| Formula | Space group | Case | expt. | Functional | Result |
|---|---|---|---|---|---|
| Rb₂SeCl₄IBr | I4mm | +2.4% biaxial strain in the (110) plane | - | SCAN+rVV10 | atomic volume 31.0 A^3/atom |
| PdRhTa₂ | P4/mmm | - | - | HSE | density of states N(E) averaged over approximately EF ± 0.2 eV 0.590 states/eV per atom; mean magnitude of the group velocity on the Fermi surface 6.389 10⁵ m/s; modulus of rigidity (Hill average) 87.62 GPa; Young's modulus (Voigt–Reuss–Hill average) 234.1 GPa; second-order elastic constant C11 412.5 GPa; second-order elastic constant C12 152.1 GPa |
| scheelite-type ScVO4 | I41/a | - | ScVO4 (I41/amd): volume 11.72 Å³/atom (diffraction) | HISS | atomic volume 10.3 A^3/atom |
| CuPdScGe₂ | I-4m2 | -2.4% biaxial strain in the (001) plane | - | HSE | calculated bandgap energy 0.00 eV |
| L12 AlNi₃ | - | +1% uniaxial strain along [001] | - | PBEsol+DMFT | largest paramagnetic-state d-shell local moment at long times 0.155 Bohr magnetons; highest instantaneous on-site magnetic moment of the d electrons 1.000 Bohr magnetons; QP mass enhancement 1.660 |
| ZnAgSc₄ | P4/mmm | - | - | r²SCAN | density of states N(E) averaged over approximately EF ± 0.2 eV 1.478 states/eV per atom; orientationally averaged unscreened plasma frequency 2.804 eV; ωp (basal plane) 2.923 eV; intraband plasma frequency ωp (E ∥ c) 2.550 eV; directionally averaged resistivity–mean free path product 15.79 10⁻¹⁶ Ω m²; ab-plane ρ × λ 14.90 10⁻¹⁶ Ω m² |
| RhZnInO₄ | Imma | - | - | r2SCAN+rVV10 | direction-averaged hole mass mh (harmonic mean) 2.094 m_e |
| SnSiC | Imm2 | - | - | r²SCAN | density of states N(E) averaged over approximately EF ± 0.2 eV 0.187 states/eV per atom |